Simulation summary

1. InAlPSb (P1, No. 1), Va_In^0 defect (site 2 of 4), 32 atoms per supercell: rVV10 (remark: doubtful: the moment doesn't fit the electron count, so bands are partly filled on this k-mesh) total magnetic moment per cell 1.881 Bohr magnetons, largest local magnetic moment (spin contribution) 0.218 Bohr magnetons
2. AsS2 (C2, No. 5), 2D sheet, 2L: HSE06+D3 (remark: doubtful: the cells may differ in a second way, such as a distortion that only some of them made, so their differences needn't come from the stated change) VBM depth below vacuum 6.20 eV
3. ScCuOS (P4/nmm, No. 129), (100) facet, 14.4 Å thin film: DFT-PBEsol (remark: doubtful: the cells may differ in a second way, such as a distortion that only some of them made, so their differences needn't come from the stated change) VBM depth below vacuum 4.22 eV
4. majindeite (Mg2Mo3O8), Bi_Mo defect, 1 out of 6: DFT-PBEsol near-Fermi-level density of states (DOS, window half-width ≈ 0.4 eV) 0.220 states/eV per atom
5. In4N2PAs (P3m1), neutral In vacancy (next to 3 N), 32-atom cell, from the pure elements: r²SCAN+D4 defect formation energy 4.56 eV
6. HfZrMo2Si2 (Pmn21, No. 31): DFT-HSE06 calculated band gap E_g 0.00 eV
7. HfTiSi4 (F222, No. 22): DFT-PBEsol elastic Debye temperature θ_D 561.2 K
8. Sr2MgGa3Sn4 (C222, No. 21), Va_Sn^0 defect (site 3 of 3), 30-atom cell, chemical potentials of the pure elements: DFT-r2SCAN defect formation energy 0.60 eV
9. CuAgAl2S2Te2 (P1, No. 1): vdW-DF-cx electron effective mass 0.15 mₑ
10. CsO3Br (R3m): DFT-r2SCAN formation energy -0.73 eV atom⁻¹; vs lab value: formation enthalpy = -376 kJ/mol (298.15 K, National Bureau of Standards evaluation of thermochemical measurements)
11. Na6S2O9 (I4/mmm), neutral S vacancy, 34-atom cell, from the pure elements: SevenNet-l3i5+D3(BJ) (machine-learned potential) defect formation energy 13.74 eV
12. RuSi4P4 (P1, No. 1), Sb_P defect (site 2 of 4), 1 out of 16: DFT-HSE06 (remark: doubtful: the cell isn't fully relaxed) calculated largest spacing between adjacent energy levels near the Fermi level 2.129 eV, calculated E_LUMO − E_HOMO 2.129 eV; vs lab value: undoped RuSi4P4 (P1): band gap = 1.9 eV (powder, diffuse reflectance)